{"compound": "silicon phosphide (SiP)", "space_group": "P63/mmc", "method": "r2SCAN+rVV10", "average volume per atom [Å3/atom]": 20.5, "experimental value": "SiP (Cmc21): volume 20.64 Å³/atom (293 K, diffraction)"}
{"compound": "GeLiMg4Pd4Sb3", "space_group": "R3m", "method": "r2SCAN+rVV10, from the optical spectrum", "plasma frequency of the Drude term [eV]": 4.89}
{"compound": "Hf3OS5", "space_group": "P21/m", "method": "r2SCAN+rVV10", "mh* along the heaviest direction [m_e]": 6.15, "separation ΔE between the top valence band and the next lower band at the hole band edge [eV]": 0.25, "minimum VB1–VB2 splitting over states near the VBM [eV]": 0.12, "energy separation between the VBM and the opposite-spin valence band edge [eV]": 0.00}
{"compound": "CF10Hf3N2", "space_group": "C2/m", "method": "r2SCANh", "average volume per atom [Å3/atom]": 17.2}